Eu(SO4)(OH) (P21/c): calculated and measured properties

Volume. Calculations give 11.19 Å³/atom with r²SCAN. In the lab it is 11.05 Å³/atom (293 K, diffraction) and 11.01 Å³/atom (90 K, diffraction).